Computed values

Crystal; Space group; Case; Theory; Remark; Result; measured
monoclinic CsSc₅Se₈; C2/m; -; r2SCAN; -; net magnetization 0.0 μB per atom; -
calcite-type GaBO3; R-3c; -; r2SCAN; -; "mass density 4.98 g/cm³; cohesive energy 5.85 eV per atom"; -
rhombohedral NdCo₁₂B₆; R3̄m; -; r2SCAN; not an altermagnet; "current spin polarization P (maximized over direction) 0.00 %; maximal altermagnetic spin-splitting energy 0.00 eV; average AM spin splitting 0.000 eV"; -
BaCrN2; I-42d; double counting: following, bands: r2scan, kelvin: 600; r²SCAN+DMFT at 600 K, paramagnetic; -; "band gap of the paramagnetic state from DMFT 0.0 eV; local magnetic moment at long times in dynamical mean-field theory 0.92 μ_B; DMFT instantaneous local magnetic moment 2.013 μ_B"; -
C15 HfW₂; Fd3̄m; -; r2SCAN; -; net magnetization 0.0 μB per atom; -
orthorhombic Co₂N; Pnnm; -; r2SCAN; -; "mass density 7.97 g/cm³; formation energy with respect to competing phases 197 meV/atom; cohesive energy 4.56 eV per atom; electronic DOS g(EF) 0.30 per eV per atom"; density = 7.66 g/cm³ (X-ray density)
tetragonal CuMg₂GaS₄; I4̄2m; -; HSE06; -; calculated electronic band gap 3.0 eV; -
orthorhombic NdFeO₃; Pnma; -; r²SCAN+U; 4f levels left out; calculated electronic band gap 2.7 eV; optical gap = 2.06 eV (orthorhombic)
trigonal NdRuCl; P3̄m1; -; vdW-DF-cx; -; V/N 26 Å3/atom; -
monoclinic TlCr₃S₅; C2/m; -; r2SCAN; -; "mass density 5.00 g/cm³; formation energy with respect to competing phases -12 meV/atom; cohesive energy 4.02 eV per atom"; -
Li₃OBr antiperovskite; -; -; AFQMC on the volume (with the RPA's size correction); -; "auxiliary-field QMC bulk modulus B 50.5 GPa; AFQMC equilibrium volume 12.29 Å3/atom; ΔV/V (AFQMC − DFT) -0.5 %"; volume = 13.35 Å³/atom (diffraction)
orthorhombic NaCuO₂; Cmcm; -; r²SCAN+U; -; "G-modulus 26 GPa; E 68 GPa"; -
spinel Fe₂GeO₄; -; start: HSE06; G0W0 from HSE06; -; "bandgap from single-shot GW on top of HSE06 2.55 eV; G0W0/HSE06 lowest spin-allowed direct bandgap 2.57 eV; exchange splitting of the conduction band minimum from G0W0 on top of HSE06 0.00 eV; VBM spin splitting (G0W0, HSE06 starting point) 0.00 eV"; optical gap = 2.3 eV (spinel, single crystal, approximate, optical absorption edge)
gasparite-(La) (LaAsO₄); -; -; HSE06; -; net magnetization 0.0 μB per atom; -
tetragonal ordered FeGa₀.₂Al₀.₈; P4/mmm; non-spin-polarized; r2SCAN; -; bulk modulus B 200 GPa; -
Ta3Ga2; P4/mbm; (310) surface; r2SCAN; -; work function 4.3 eV; -